First-principles data

## ScCr(BO3)2 (space group R-3), (10-14) surface
r2SCAN+U results
H2O adsorption energy at a metal or metalloid cation site: -1.44 eV
CO adsorption energy at a metal or metalloid cation site: -0.83 eV
cation-site adsorption energy of CO relative to that of H2O: 0.61 eV

## hexagonal Pd2Ge (space group P-62m), compare: elements
DFT (PBEsol) results
PBEsol equilibrium volume: 14.70 A^3/atom
PBEsol formation enthalpy ΔHf at 0 K: -0.584 eV atom⁻¹

## TiIrGe (space group Pnma), (210) surface
r2SCAN meta-GGA results
non-dissociative H2O adsorption energy with the r2SCAN functional: -0.99 eV

## RuGa31Sb24As8 (space group Cm, #8)
r2SCAN+rVV10 results
average volume per atom: 26.8 A^3/atom

## VMo2C2 (space group P-3m1), no spin
r2SCAN meta-GGA results
ΔEf: -0.30 eV atom⁻¹

## Ca8In16O31Te (space group R3m, #160), no spin
r2SCANh results
average volume per atom: 14.4 A^3/atom

## Sr2NiMoO6 (space group I4/m, #87)
r2SCAN meta-GGA results
ΔEf: -2.53 eV atom⁻¹
lab value: formation enthalpy -2418 kJ/mol (powder, 298.15 K, drop solution calorimetry)

## HfZn3 (space group Pm-3m, #221)
r2SCAN meta-GGA results
bulk modulus B0: 113 GPa

## La3Sn4 (space group Cmcm), (114) surface
DFT (PBEsol) results
work function: 3.51 eV

## NiRhAs (space group Pnma, #62)
r2SCAN meta-GGA results
bulk modulus B0: 203 GPa

## GdOs2Al2B (space group P4/mmm), (001) surface
RPBE results
DFT (RPBE) adsorption energy for C*: 1.88 eV

## CoSiO3 orthopyroxene
HSE06 hybrid DFT results
average volume per atom: 10.8 A^3/atom
lab value: volume 10.62 Å³/atom (diffraction)

## CuMg14AlO16 (space group Pmmm)
r2SCAN meta-GGA results
ΔEf: -2.83 eV atom⁻¹

## Sr2Ge3 (space group Cmcm)
r2SCAN meta-GGA results
average volume per atom: 27.4 A^3/atom

## Al2S3 (space group Cc, #9)
DD-r2SCANH results
lowest direct band-to-band transition energy minus band gap in DD-r2SCANH: 0.12 eV

## La2Cu7Al3 (space group P2/m)
r2SCAN meta-GGA results
bulk modulus B0: 102 GPa

## CaPtO3 (space group Cmcm)
r2SCAN+rVV10 results
ΔEf: -1.86 eV atom⁻¹

## Fe5Co3 (space group Im-3m, #229)
r2SCAN meta-GGA results
ΔEf: -0.18 eV atom⁻¹

## CdSbO3 (space group R3, #146)
r2SCAN+rVV10 results
remark: with spin-orbit coupling
energy relative to competing phases: 122 meV/atom

## PrYO3 (space group Pnma)
HSE06 hybrid DFT results
remark: 4f levels left out
theoretical bandgap: 6.27 eV

## Pt8Ga (space group I4/mmm, #139)
r2SCAN meta-GGA results
lowest antisite pair formation energy: 0.15 eV

## CoZr6Cl15 (space group Im-3m, #229)
r2SCAN+rVV10 results
average volume per atom: 24.0 A^3/atom

## NaBaYWO6 (space group F-43m, #216)
HSE06 hybrid DFT results
theoretical bandgap: 3.93 eV

## BaGd2Se6 (space group Immm, #71)
r2SCAN meta-GGA results
magnetic moment: 0.00 Bohr magnetons per atom